Computed values

Task: estimate the DFT (LDA) result for triclinic Be2SnSiSb2As2 in P1.
Answer: calculated band gap 0.17 eV

Task: estimate the DFT (LDA) result for a (110) slab of tetragonal SrGeN2 in I-42d (8.0 Å slab).
Answer: calculated band gap 1.83 eV

Q: What does DFT-PBEsol give for the (100) surface of BaRu2Ge2 in Fddd (11.0 Å film)?
A: The calculated band gap is 0.00 eV.

Task: estimate the DFT-HSE06 result for tetragonal PtPd2Al in I4/mcm.
Answer: calculated band gap 0.00 eV

Q: What does DFT-r2SCAN give for a (100) film of Rb2NaMnF6 (about 12 Å thick, with H for the outermost F)?
A: The calculated band gap is 0.23 eV.

Task: estimate the HISS result for MgMn2Cl6 in C2/m (remark: not the ground state).
Answer: calculated band gap 5.66 eV

Q: What does DFT-PBEsol give for a (010) slab of monoclinic ZrTi4Mn in C2/m (8.9 Å slab)?
A: The calculated band gap is 0.00 eV.

Q: What does HSE12+SOC give for a (110)-cut slab of ZrRhCuIn (≈9 Å thick, Cu → Ag substitution at the outermost Cu sites)?
A: The calculated band gap is 0.00 eV.

Task: estimate the MS0 result for a (0001)-cut slab of TaAlSi (≈11 Å thick, Al → In substitution at the outermost Al sites).
Answer: calculated band gap 0.00 eV

Q: What does DFT-HSE06 give for a (001) slab of monoclinic Cu2RhSe4 in P2/m (5.7 Å slab)?
A: The calculated band gap is 0.00 eV.

Q: What does MS-PBEl give for tetragonal Mg2Pd in I4/mcm?
A: The calculated band gap is 0.00 eV.

Task: estimate the HSEsol result for the (110) surface of ScPdCuSn in F-43m (9.1 Å film).
Answer: calculated band gap 0.00 eV

Q: What does HISS give for a (101) slab of tetragonal Rh2CoAl3 in P4/mmm (11.1 Å slab)?
A: The calculated band gap is 0.00 eV.

Task: estimate the rMS-RPBEl result for a (100) slab of tetragonal TiPtNiZn in I-4m2 (7.6 Å slab).
Answer: calculated band gap 0.00 eV

Task: estimate the DFT-HSE06 result for a nanosheet of monoclinic Tl2HfSe3 in P21/m (1L).
Answer: calculated band gap 1.41 eV

Q: What does DFT-HSE06 give for a (11-20)-cut slab of BaAlSnH (thickness: approx. 11 Å, indexing: ordered cell, substitution: I for outermost H)?
A: The calculated band gap is 0.80 eV.

Q: What does DFT-PBEsol give for a (100)-cut slab of Zr2PdH2 (≈8 Å thick, H → O substitution at the outermost H sites)?
A: The calculated band gap is 0.00 eV.

Task: estimate the r2SCAN+SOC result for a (010) slab of orthorhombic Ag2ZnSiS4 in Pmn21 (13.8 Å slab).
Answer: calculated band gap 2.01 eV
As measured, bulk Ag2ZnSiS4 (Pc) has an optical gap of 3.28 eV (at an unstated temperature, by diffuse reflectance spectroscopy).

Q: What does HISS give for the (010) surface of BaAgBiTe3 in P21/m (4.5 Å film)?
A: The calculated band gap is 2.10 eV.

Task: estimate the DFT-HSE06 result for a (110) slab of tetragonal TaWSi4 in P4/mmm (6.8 Å slab).
Answer: calculated band gap 0.00 eV

Task: estimate the GW (G0W0 from PBEsol) result for Pt2Sn2MoWS12 in C2.
Answer: calculated band gap 0.53 eV

Task: estimate the DFT-r2SCAN result for tetragonal In2GaAlTe4 in I-42m (remark: doubtful: the gap is so narrow that the bands may be crossed or inverted).
Answer: calculated band gap 0.13 eV

Q: What does vdW-DF-cx give for Ca3Ag2 in P4/mbm?
A: The calculated band gap is 0.00 eV.

Q: What does HSE12s give for monoclinic CaMg2Cu2 in C2/m?
A: The calculated band gap is 0.00 eV.

Task: estimate the HSE06+D3(BJ) result for a nanosheet of monoclinic Mo3S2Se4 in Cm (1L).
Answer: calculated band gap 1.99 eV

Task: estimate the TM result for a (110) slab of monoclinic Tl4ZrTe4 in C2/m (16.2 Å slab).
Answer: calculated band gap 0.79 eV

Task: estimate the DFT-HSE06 result for rhombohedral Cs4STe in R-3m.
Answer: calculated band gap 2.57 eV

Q: What does HISS give for a (001) slab of tetragonal Ag4SnSe5 in I4/m (8.2 Å slab)?
A: The calculated band gap is 0.00 eV.

Q: What does HISS give for a (010) slab of monoclinic In2Ga2P3As in Cm (6.0 Å slab)?
A: The calculated band gap is 1.96 eV.

Task: estimate the DFT-PBEsol result for the (11-20) surface of Na2ScO6I in R-3 (11.0 Å film).
Answer: calculated band gap 0.98 eV

Task: estimate the DFT-PBEsol result for a (110) slab of tetragonal Ta2Ru3IrAl2 in P4mm (8.7 Å slab).
Answer: calculated band gap 0.00 eV

Q: What does DFT-PBEsol give for rhombohedral CoPtNiAl in R3m?
A: The calculated band gap is 0.00 eV.